Computed values

At the PW91 level, trigonal KAgBr2 (space group P-3m1) shows an electron effective mass m* of 0.30 m_0.

At the PBEsol level, SnS (space group Pnma) shows a length of lattice vector a of 11.14 Å, a b-axis lattice constant of 3.989 Å, a unit-cell edge length c of 4.228 Å, a calculated density of 5.332 g cm⁻³, a ⟨dNN⟩ of 2.625 Å and a minimum atomic pair distance r_min of 2.625 Å. When it is measured, a = 11.4, b = 4.091, c = 4.21 Å (diffraction, on the paper's own axes) and the density is 5.08 g/cm³ (288 to 298 K).

At the PBE+D3(BJ) level, monoclinic TiVTe4 (space group P2/m) shows a density of electronic states g(E) within roughly 0.2 eV on either side of the Fermi level of 0.581 states/eV per atom, a spin polarization around the Fermi energy of 36.68 % and a largest atomic spin magnetic moment of 1.251 μ_B.

According to PBEsol, the (100) surface of NbTiO4 (space group I-4m2) (7.8 Å film) has a workfunction of 3.83 eV.

At the PBE level, the (100) surface of D022 TiAl3 (space group I4/mmm) (9.5 Å film) shows a workfunction of 4.34 eV.

At the LDA level, Ge substituting for B in GaAl2BP4 (space group Pmm2) (1 in 4) (remark: doubtful) shows a substitution energy E_sub of -0.40 eV.

According to PBEsol, the (11-20) surface of trigonal Ga2AlN3 (space group P3m1) (4.7 Å film) has an E_vac − E_VBM of 5.49 eV.

At the PBEsol level, chalcopyrite zinc tin phosphide (space group I-42d) shows a length of lattice vector a of 5.623 Å, a unit-cell edge length c of 11.29 Å, a calculated density of 4.580 g cm⁻³, a ⟨dNN⟩ of 2.401 Å and an average distance d_avg from Sn to the 4 nearest atoms of 2.518 Å. In the lab, ZnSnP2 (I-42d) shows a = 5.65, c = 11.3 Å (chalcopyrite, 298 K) and a density of 4.52 g/cm³ (chalcopyrite, 298 K, X-ray).